ZnC4O4N6H10Cl2 (P21/c): theory against experiment

### Volume
| source | value | notes |
|---|---|---|
| HSE06+D3 | 10.19 Å³/atom | calculated |
| r2SCAN | 10.43 Å³/atom | calculated |
| MACE-MPA-0 (machine-learned potential) | 11.83 Å³/atom | calculated |
| BEEF-vdW | 11.13 Å³/atom | calculated |
| r²SCAN+rVV10 | 9.93 Å³/atom | calculated |
| PBEsol | 10.53 Å³/atom | calculated |
| measured | 10.23 Å³/atom | diffraction |